Crystal	Space group	System	Functional	Remark	Result	expt.
NaMgAlO3	C2/c	-	HSE06+D3(BJ)-ATM	-	theoretical minimum direct band gap 4.290 eV	-
Cd₅S₃Se₂	R3m, No. 160	+2% (0001) biaxial strain, out-of-plane dimension fixed	r2SCAN	-	⟨dNN⟩ 2.595 Å; distance from cadmium to the closest atom in its first coordination shell 2.569 Å; maximum first-shell bond length around cadmium 2.683 Å	-
Fe₂Co₂PtNi₇	Pmm2, No. 25	-	PET-OMat-S (machine-learned potential)	without LO-TO splitting	highest-frequency Γ mode without LO–TO splitting 273 cm-1	-
cubic Laves phase HfV₂	-	-	AM05	-	density of electronic states g(E) within roughly 0.2 eV on either side of the Fermi level 2.138 states/eV per atom	-
NaLiHg	P6̄m2, No. 187	with the lattice vectors of NaAuHg	PBE	-	bulk modulus 21 GPa	-
RuNi3Si8	Cmmm	-	PET-OMat-S (machine-learned potential)	without LO-TO splitting	highest-frequency Γ mode without LO–TO splitting 403 cm-1	-
Sr₃HfTi₂O₉	P3̄m1, No. 164	-	PBEsol	-	cell length a 5.599 Å; lattice constant c 6.872 Å; mass density 6.062 g/cm3; ⟨dNN⟩ 2.116 Å; distance from titanium to the closest atom in its first coordination shell 1.938 Å; maximum first-shell bond length around titanium 1.964 Å	-
Cd₃ZnSe₄	P2₁, No. 4	-	r2SCAN	-	theoretical electronic band gap 1.22 eV	-
Na₂Ti₂Sb₂O	I4/mmm, No. 139	-	LDA	-	density of electronic states g(E) within roughly 0.2 eV on either side of the Fermi level 0.578 states/eV per atom; highest spin moment of any atom 0.000 Bohr magnetons	-
tetragonal KNbO₃	-	-2.25% strain along [110], no Poisson relaxation	PBEsol	-	theoretical minimum direct band gap 2.418 eV	-
MnAuSb	P4/nmm, No. 129	-	LDA	-	density of electronic states g(E) within roughly 0.4 eV on either side of the Fermi level 0.615 states/eV per atom; highest spin moment of any atom 2.783 Bohr magnetons	MnAuSb (F-43m): ordered moment = 4.2 μB (for Mn)
rutile GeO₂	P4₂/mnm, No. 136	+1% (001) biaxial strain, out-of-plane dimension fixed	AM05	-	strain-induced change in total energy 2.543 meV per atom; mean biaxial stress (tension positive) 3.981 GPa	-